First-principles data

According to PBE, scheelite-type INaO4 in I41/a (+3% equibiaxial strain in (001), other strain components zero) (remark: without LO-TO splitting) has a maximum zone-center phonon frequency (no LO-TO splitting) of 793 cm-1. As measured, unstrained INaO4 (I41/a) has a highest zone-centre phonon of 847.3 cm⁻¹ (powder, 293 K, Raman). At the PET-OMat-S (machine-learned potential) level, CoPt2Ni9 in P4/mmm shows a ΔHf of -0.04 eV per atom. According to PBE+D3(BJ), B2NP in Cmm2 (at p = 3 GPa) (remark: without LO-TO splitting) has a maximum zone-center phonon frequency (no LO-TO splitting) of 1253 cm-1. According to PBE, GeSiO4 in P21 (+0.75% biaxial strain in the (001) plane) has a volume of 15.7 Å³/atom. At the HSE06@PBE level, ordered KTa0.5Nb0.5O3 in P4/mmm (at p = 15 GPa) shows a calculated Eg of 3.58 eV. In experiments on KTa0.5Nb0.5O3 (alloy) at ambient pressure, the band gap is 3.6 eV. According to CHGNet 0.3.0 (machine-learned potential), β-MoSi2 in P6222 has an elastic stiffness c44 of 21.70 GPa, a Poisson's ratio from the Hill-averaged bulk and shear moduli of 0.422, a longitudinal wave velocity of the polycrystalline aggregate of 5.909 km/s, a polycrystalline shear wave velocity of 2.171 km/s and a Debye temperature from elastic constants of 307.5 K. Experimentally, MoSi2 (I4/mmm) has a Poisson's ratio of 0.15 (single crystal, ultrasonic pulse echo at room temperature) and a Debye temperature of 684 K. At the PBE level, an atomically thin sheet of Se2V (-1% in-plane biaxial strain) shows a lowest optical phonon frequency at Γ (imaginary shown as negative) of 120.1 cm-1. According to r2SCAN+D4, GaLaO3 in Imma ((010) plane strained biaxially by +0.75%) has a volume of 11.8 Å³/atom. As measured, unstrained GaLaO3 (Pnma) has a volume of 11.74 Å³/atom (diffraction).